W (Im-3m) was studied in WC, where its bulk elastic modulus equals 321 GPa. In experiments on it, the bulk modulus is 312 GPa.
Within DFT (PBE), zinc-blende InAs (F-43m) (+3% biaxial strain in the (110) plane, other dimensions held) (remark: without LO-TO splitting) is found to have a highest Γ-point phonon frequency of 189 cm^-1. Experiment gives unstrained InAs (zincblende, F-43m) a highest zone-centre phonon of 217.4 cm⁻¹ (300 K, polarized micro-Raman).
Within DFT (PBE), ReSnS2Te2 (No. 187) is found to have a net spin moment of 0.03 μB per atom.
SnMg2GeO6 (No. 146) (-1.6% strain applied along the [1-100] axis) was studied in DFT (PBEsol) (remark: doubtful), where its harmonic average of the effective mass of holes over crystal directions equals 1.732 m_e.
ZnHgTe2 (No. 3) was studied in MACE-MPA-0 (machine-learned potential), where its volume equals 29.5 Å³/atom.
Within rigid-ion Morse (force field), high-temperature clinoenstatite (magnesium metasilicate) (No. 15) is found to have a volume of 11.0 Å³/atom. Measurements on MgSiO3 (Pbca) find a volume of 10.40 Å³/atom (diffraction).
Within Tersoff (force field), SiGe (No. 51) ((010) plane strained biaxially by +2%) is found to have a minimum optical phonon frequency ω_min at the Γ point (imaginary modes negative) of 181.7 cm^-1.
β-triniobium octabromide ((0001) plane strained biaxially by -1%) was studied in PBE+D3(BJ), where its a-axis lattice constant equals 6.984 angstrom, its lattice constant c equals 38.73 angstrom, its density equals 5.590 g/cm³, its mean nearest-neighbour distance equals 2.613 angstrom, its min. Nb–1NN distance equals 2.562 angstrom and its longest Nb–neighbour distance in the first coordination sphere equals 2.847 angstrom. As measured, unstrained Nb3Br8 (R-3m) has a = 7.08, c = 38.975 Å (diffraction). As measured, unstrained Nb3Br8 (β, R-3m) has a density of 5.404 g/cm³ (X-ray density).
CoRuMoNb (No. 47) ((001) plane strained biaxially by -1.2%) was studied in MACE-MPA-0 (machine-learned potential), where its energy difference ΔE with respect to the unstrained lattice equals 3.617 meV/atom and its average in-plane normal stress (+ tensile, − compressive) equals -3.434 GPa.
hexagonal close-packed ruthenium metal ((0001) plane strained biaxially by +0.75%) was studied in GFN1-xTB (tight binding), where its minimum optical phonon frequency ω_min at the Γ point (imaginary modes negative) equals 155.9 cm^-1.
Within SevenNet-0 (machine-learned potential), Ta2NbTi2C5 (No. 12) (+2.25% (100) biaxial strain, out-of-plane dimension fixed) is found to have an energy difference ΔE with respect to the unstrained lattice of 20.82 meV/atom and an average in-plane normal stress (+ tensile, − compressive) of 13.08 GPa.
Within DFT-LDA, RuNi3CuAl5 (P4mm) (+3.6% shear strain between [100] and [001]) is found to have a density of states N(E) averaged over approximately E_F ± 0.2 eV of 0.325 states/eV per atom.